DFT (LDA) run on 3R-MoSSe (R3m), sheet, 4 layers (remark: doubtful: the gap is so narrow that the bands may be crossed or inverted) finished: theoretical minimum direct band gap = 0.424 eV
DFT-PBEsol run on Sc5GaN6 (C2/m), Sn substituting for Sc (site 1 of 3), 1 in 10 finished: cell length a = 16.25 Å, lattice constant b = 3.137 Å, length of lattice vector c = 5.442 Å, avg. dopant–NN distance (6 neighbors) = 2.220 Å, relative variation of the volume per atom = 0.389 %
DFT-PBE run on ordered Ta0.75Nb0.25C (Pm-3m) finished: mixing enthalpy with respect to Fm-3m TaC and Fm-3m NbC = -2.604 meV/atom, frequency of the highest optical mode at Γ in the computed cell = 604.5 cm^-1
HSE06@PBE run on ordered Sn0.5Ge0.5S2 (P2/m), free-standing 2D crystal, 2 layers finished: theoretical minimum direct band gap = 1.864 eV
PET-OMAD-S (machine-learned potential) run on antifluorite Li2Se finished: atomic volume = 18 Å3/atom; vs measured: volume = 18.05 Å³/atom (diffraction)
optB88-vdW run on TaNb2CN2 (Immm) finished: density of states within about 0.4 eV of the Fermi energy = 0.418 states/eV per atom
optB88-vdW run on Cd3F2Cl4 (I4/mmm) finished: hole conductivity effective mass (directional harmonic mean) = 0.860 m_e
DFT (r2SCAN) run on SnGe2O6 (C2/c), Sb substituting for Sn, 1 in 4 (remark: doubtful) finished: energy of substitution = 2.2 eV
DFT (r2SCAN) run on SnPtSSe3, free-standing 2D crystal (remark: doubtful) finished: electron affinity χ = 4.9 eV
DFT (r2SCAN) run on ordered ScGa0.5Al0.5O3 (Cm), Cl at the O position (next to 1 Al, 1 Ga and 2 Sc), 1 in 24 finished: total spin magnetic moment of the cell = 1 μB, highest spin magnetic moment among all atomic sites = 0.203 μB
PBE+D3(BJ) run on ordered W0.75Mo0.25S2 (Pmm2), Br at the S position (site 2 of 4), 1 in 16 finished: cell length a = 3.154 Å, lattice constant b = 12.21 Å, length of lattice vector c = 5.462 Å, avg. dopant–NN distance (3 neighbors) = 2.634 Å, relative variation of the volume per atom = 0.864 %
PBE+D3(BJ) run on NbSnS3Se (P3m1) finished: cell length a = 7.092 Å, length of lattice vector c = 11.62 Å
DFT-PBE run on 3C-SiC (F-43m), Al substituting for Si, 1 in 27 finished: cell length a = 4.395 Å, avg. dopant–NN distance (4 neighbors) = 1.988 Å, relative variation of the volume per atom = 0.610 %
DFT-PBEsol run on CaCO(100) slab (I4mm), 9.0 Å film finished: density of states within about 0.2 eV of the Fermi energy = 0.543 states/eV per atom
WC run on Cd3Be3S5Se (P3m1), neutral S vacancy (site 3 of 5), 36-atom cell, from the pure elements (remark: doubtful: it includes the strain energy of another functional's geometry) finished: E_form = 4.6 eV
DFT (LDA) run on TiAlC2 (R-3m), (10-10) surface, 5.3 Å film (remark: doubtful: it includes the strain energy of another functional's geometry) finished: surface energy per unit area = 2.5 J/m2